Calculations on Cs3KRb2Au3F3 (Cm) with DFT-PBEsol yield a me* of 0.47 m0. Calculations on Si (Ia-3) (-2.4% biaxial strain in the (001) plane) with WC yield an atomic volume of 17.5 A^3/atom. When unstrained Si (Ia-3) is measured, the volume is 18.26 Å³/atom (diffraction). With DFT-HSE06, we obtain for manganese monotelluride (Cmc21) (-2.4% biaxial strain parallel to (100)) a maximum zone-centre phonon frequency ω_max of the modelled cell of 194.6 cm⁻¹, a maximum local spin moment of 4.598 Bohr magnetons, an E_strain of 5.968 meV/atom and an average in-plane normal stress (+ tensile, − compressive) of -1.190 GPa. Experimentally, unstrained MnTe (NiAs type, P63/mmc) has an ordered moment of 5 μB (for Mn). With HISS, we obtain for hexagonal vanadium disilicide a computed bandgap of 0.00 eV. In the lab, VSi2 (P6422) shows a band gap of 0 eV (a metal, no gap). With PBEsol+DMFT, we obtain for Sr2IrRuFe2Sn4 (C222) a highest long-lived on-site d-electron moment in the paramagnetic (PM) phase of 1.828 Bohr magnetons, a highest instantaneous on-site magnetic moment of the d electrons of 2.327 Bohr magnetons and a quasiparticle mass renormalization of 3.299. With HSEsol, we obtain for CaLaPdZn2 (Imm2) (+2.4% biaxial strain parallel to (100)) a computed bandgap of 0.00 eV. With DFT-PBEsol, we obtain for BaCuGe3 (I4mm) a lowest ω_opt(Γ) (< 0 if imaginary) of 100.2 cm⁻¹. Calculations on Lu4Te3SeS3 (C2) with PET-OMAD-S+D3(BJ) (machine-learned potential) (remark: without LO-TO splitting) yield a highest phonon wavenumber at q = 0 (without LO–TO splitting) of 327 cm⁻¹. With DFT-HSE06, we obtain for TaVCN (P63mc) a lowest ω_opt(Γ) (< 0 if imaginary) of 85.54 cm⁻¹. Calculations on Cu2CdSnTe2S2 (Fmm2) with DFT-r2SCAN yield a maximum zone-centre phonon frequency ω_max of the modelled cell of 292.9 cm⁻¹ and a mixing enthalpy with respect to I-42m Cu2CdSnTe4 and I-42m Cu2CdSnS4 of 46.89 meV/atom. With optB88-vdW, we obtain for IrAgCuGa (F-43m) an enthalpy of formation of -0.01 eV per atom. Calculations on Zr2Ru3Si (R-3m) with PET-OMat-S (machine-learned potential) (remark: without LO-TO splitting) yield a highest phonon wavenumber at q = 0 (without LO–TO splitting) of 418 cm⁻¹. With SevenNet-0 (machine-learned potential), we obtain for K3Au2I (P4/mmm) a compression modulus of 15 GPa. With HSE12s, we obtain for scheelite-type hafnium(IV) silicate (+1.2% biaxial strain parallel to (110)) a computed bandgap of 6.87 eV. In experiments on unstrained HfSiO4 (amorphous), the band gap is 6.0 eV. Calculations on Sr2Ca4TeSe5 (C2) (+2.25% shear strain between [100] and [010]) with DFT-r2SCAN yield a lowest ω_opt(Γ) (< 0 if imaginary) of 83.46 cm⁻¹. Calculations on Ca3MgAg2 (P4/mmm) with DFT-HSE06 yield a computed bandgap of 0.00 eV. With DFT-HSE06, we obtain for barium aluminum oxide (I41/a) an atomic volume of 13.1 A^3/atom. Experimentally, BaAl2O4 (P6322) has a volume of 14.82 Å³/atom (diffraction). With DFT (LDA), we obtain for SiGe3O8 (P-4) a computed minimum vertical band gap of 4.000 eV. With PET-MAD-S 1.6 (machine-learned potential), we obtain for Hg4Se3Te (R3m) an atomic volume of 31.2 A^3/atom. With DFT-HSE06, we obtain for Mg4Cu4As3P (I4mm) an atomic volume of 16.2 A^3/atom. Calculations on lutetium dititanate (C2/m) (+3% [001] uniaxial strain) with HSE06+BSE (remark: doubtful) yield an electron–hole binding energy of the lowest direct excitonic state of 1.103 eV, an energy of the lowest optically active exciton of 4.508 eV and a refractive index at λ = 589 nm from the Bethe–Salpeter equation of 2.082. With DFT-r2SCAN, we obtain for NbV2Si6 (C222) an atomic volume of 13.2 A^3/atom. With optB86b-vdW, we obtain for SnGe2Si2 (R3m) an electronic density of states near the Fermi level (within about 0.2 eV) of 0.026 states/eV per atom. Calculations on PbGeS2Se2 (C2/m) with rVV10 yield a lowest ω_opt(Γ) (< 0 if imaginary) of -112.7 cm⁻¹. Calculations on Yb2AgRu3Si4 (C222) with TPSS (remark: doubtful: it includes the strain energy of another functional's geometry) yield a mixing enthalpy with respect to I4/mmm YbRu2Si2 and I4/mmm YbAg2Si2 of 23.00 meV/atom. Calculations on sphalerite-type cadmium(II) selenide (+1% [110] uniaxial strain) with DFT-PBEsol yield an E_strain of 0.374 meV/atom and a σ (uniaxial, tension positive) of 0.436 GPa. Calculations on Mg4SSe2Te (P-4m2) with PBE0 yield a computed minimum vertical band gap of 3.715 eV. Calculations on Co3GaAl2 (P4/mmm) with DFT-HSE06 yield a lowest ω_opt(Γ) (< 0 if imaginary) of 156.8 cm⁻¹. Calculations on KLi2Bi (Pmmn) with DFT-PBEsol yield an enthalpy of formation of -0.50 eV per atom. Calculations on ScCo2Sn (Fm-3m) with HISS (remark: doubtful) yield an atomic volume of 16.4 A^3/atom. When it is measured, the volume is 14.81 Å³/atom (diffraction). Calculations on SrGe2I6 (C2/m) with rVV10 yield a me* of 0.45 m0. With BLYP, we obtain for MgZnO2 (P-4m2) (under uniaxial strain of +2% in the [001] direction, other dimensions fixed) an E_strain of 2.474 meV/atom and a σ (uniaxial, tension positive) of 3.003 GPa.